First-principles data

C54 TiSi2 (Fddd)
functional: PBEsol
a-axis lattice constant: 4.762 Å
b: 8.182 Å
c: 8.498 Å
density ρ: 4.174 g/cm3
⟨dNN⟩: 2.523 Å
lab value: a = 4.8, b = 8.268, c = 8.552 Å (diffraction, on the paper's own axes), density 4.13 g/cm³ (orthorhombic, X-ray density)

Cu4ICl3 (P-43m), -3% biaxial strain parallel to (111)
functional: r2SCAN
calculated Eg^dir: 1.056 eV

Ag2H2OTe (Pm)
functional: PBEsol
heat of formation: -0.16 eV atom⁻¹

RuSbS (P2_1/c), ε = +1.5% along [010], all other strain components zero
functional: PBEsol
calculated Eg^dir: 1.053 eV